Simulation summary

Calculations on a two-dimensional structure of orthorhombic ZrSrTe6 (Amm2, orthorhombic) (2 layers) with DFT-LDA (remark: doubtful) yield a work function φ of 4.5 eV.
With r2SCAN meta-GGA, we obtain for a P dopant on a Te site (next to 1 Hf and 2 Pt) in a sheet of PtHfSe3Te (25% P) (remark: doubtful) a work function φ of 5.3 eV.
Calculations on a Ta dopant on a Hf site in a sheet of ZrHf2Se6 (25% Ta) with DFT (PBE) yield a work function φ of 5.2 eV.
Calculations on the monoclinic PdPtSi (010) surface (C2/m, monoclinic) (5.9 Å film) with r2SCAN meta-GGA yield a work function φ of 4.9 eV.
Calculations on the cubic Ag (111) surface (Fm-3m, cubic) (7.0 Å film) with PBE+D3(BJ) yield a work function φ of 4.5 eV. In the lab, it shows a work function of 4.5 eV (single crystal, (111) face, 298 K, UPS secondary electron cutoff).
With DFT (PBEsol), we obtain for the NiAs-type ScTe (10-10) surface (P63/mmc, hexagonal) (7.0 Å film) a work function φ of 3.8 eV.
Calculations on the (10-11) surface of trigonal Te (P3121) (15.8 Å film) with rSCAN (remark: doubtful: the cells may differ in a second way, such as a distortion that only some of them made, so their differences needn't come from the stated change) yield a work function φ of 4.7 eV. Measurements on Te (A8, P3121) find a work function of 4.73 eV (thermionic).
Calculations on a (100) surface slab of CoIrGeSi (about 14 Å thick (on the ordered crystal's own axes), with Pd for the outermost Ge) with DFT (PBE) yield a work function φ of 4.7 eV.
Calculations on a sheet of 3R-TaS2 (R3m) (3 layers) with PBE+D3(BJ) yield a work function φ of 5.9 eV. As measured, TaS2 (P63/mmc) has a work function of 5.6 eV.
Calculations on the tetragonal Al2NiPt (110) surface (P4/mmm, tetragonal) (6.3 Å film) with DFT (PBEsol) yield a work function φ of 4.8 eV.
Calculations on the MnP-type CrP (100) surface (10.6 Å film) with DFT (PBEsol) (remark: doubtful) yield a work function φ of 5.0 eV.
Calculations on the (001) surface of FeB-type HfSi (Pnma) (7.9 Å film) with PBE+SOC yield a work function φ of 4.0 eV.
Calculations on a Cd dopant on an In site (site 4 of 4) in a sheet of In4Se3S (12.5% Cd) with DFT (PBEsol) (remark: doubtful) yield a work function φ of 5.9 eV.
With revPBE, we obtain for a neutral Se antisite on the Ge site (next to 1 S and 2 Se) in a sheet of Ge2SSe (32-atom cell) (remark: doubtful) a work function φ of 3.7 eV.
With DFT-LDA, we obtain for the trigonal Mo2W (10-10) surface (P-3m1, trigonal) (15.4 Å film) a work function φ of 4.0 eV.
Calculations on the ThCr2Si2-type Fe2BaAs2 (100) surface (7.8 Å film) with RPBE (remark: doubtful) yield a work function φ of 3.0 eV. Experiment gives Fe2BaAs2 (122-type iron arsenide, I4/mmm) a work function of 1.8 eV ((001) face, photoemission spectroscopy).
Calculations on the monoclinic CuAu2Pt3 (100) surface (C2/m, monoclinic) (17.3 Å film) with DFT (PBE) yield a work function φ of 5.3 eV.
Calculations on the anti-NiAs-type NbN (10-10) surface (12.8 Å film) with r2SCAN meta-GGA yield a work function φ of 3.7 eV. Experiment gives NbN (phase not stated) a work function of 3.92 eV.
With DFT (PBE), we obtain for the tetragonal WGe2 (001) surface (I4/mmm, tetragonal) (8.3 Å film) a work function φ of 4.5 eV.
Calculations on the tetragonal Pb2Rh (101) surface (I4/mcm, tetragonal) (4.4 Å film) with r2SCAN meta-GGA yield a work function φ of 4.1 eV.
Calculations on the monoclinic Ni4CoSi10 (100) surface (C2/m, monoclinic) (11.0 Å film) with vdW-DF2 yield a work function φ of 4.8 eV.
Calculations on the orthorhombic Al3Zn2 (001) surface (Immm, orthorhombic) (21.2 Å film) with DFT (PBEsol) yield a work function φ of 4.2 eV.
Calculations on the trigonal MoTiC (11-20) surface (P3m1, trigonal) (6.0 Å film) with DFT (PBE) yield a work function φ of 3.5 eV.
Calculations on a (0001) surface slab of Sn2Hf (about 13 Å thick, with Pb for the outermost Sn) with DFT (PBEsol) yield a work function φ of 3.8 eV.